First-principles data

| Formula | Symmetry | Case | Theory | Remark | Result | observed |
|---|---|---|---|---|---|---|
| orthorhombic Cr₂CN | Ama2, No. 40 | - | OFR2 | - | volume per atom 8.1 Å^3/atom | - |
| orthorhombic SeO₃ | Cmcm, No. 63 | under 1 GPa | r²SCAN+D3(BJ) | - | electron effective mass m* 0.62 m0 | - |
| hexagonal MoS₂ | P-6m2, No. 187 | - | TASK | - | optical transition energy (median) 4.423 eV | - |
| 2H-InAgO2 | P63/mmc | - | DFT-PBEsol | - | volume per atom 14.7 Å^3/atom | InAgO2 (R-3m): volume 14.63 Å³/atom (diffraction) |
| triclinic CdCu₂GeTe₄ | P1, No. 1 | - | optB86b-vdW | - | near-Fermi-level density of states (DOS, window half-width ≈ 0.4 eV) 0.369 states/eV per atom | - |
| monoclinic Pb₄Au₄YLa₃ | C2/m, No. 12 | - | DFT-PBEsol | - | volume per atom 25.9 Å^3/atom | - |
| Ca2NCl | R-3m | - | vdW-DF2 | - | lowest q = 0 optical phonon frequency ν_opt (minus sign if imaginary) 122.0 cm⁻¹ | - |
| monoclinic C₃H₉ClSi | P2₁/m, No. 11 | - | BLYP+D3 | - | electron effective mass m* 0.57 m0 | - |
| tetragonal PtPd₂V₃ | P4/mmm, No. 123 | - | DFT-HSE06 | - | volume per atom 13.8 Å^3/atom | - |
| orthorhombic Al₄Ni₂IrPt | Pmm2, No. 25 | - | DFT-PBEsol | - | enthalpy of formation -0.80 eV/atom | - |
| CsCa2BiO5 | Immm | - | DFT-PBEsol | - | electron effective mass m* 0.55 m0 | - |
| rhombohedral Cu₃Au₂ | R-3m, No. 166 | - | DFT-PBEsol | - | volume per atom 14.0 Å^3/atom | - |
| tetragonal AgSbH₆ | P4/mmm, No. 123 | P4/mmm configuration, 67% heteroatomic pairs | DFT (LDA) | - | near-Fermi-level density of states (DOS, window half-width ≈ 0.4 eV) 0.145 states/eV per atom | - |
| Ge2SnS2Te | I4/mmm | - | rMS-RPBEl | - | volume per atom 24.7 Å^3/atom | - |
| orthorhombic ScTeCl | Pmmn, No. 59 | - | optPBE-vdW | - | electron effective mass m* 1.84 m0 | - |
| orthorhombic Cu₃NiCo | Imm2, No. 44 | - | SevenNet-l3i5 (machine-learned potential) | without LO-TO splitting | top zone-centre optical mode 267 cm⁻¹ | - |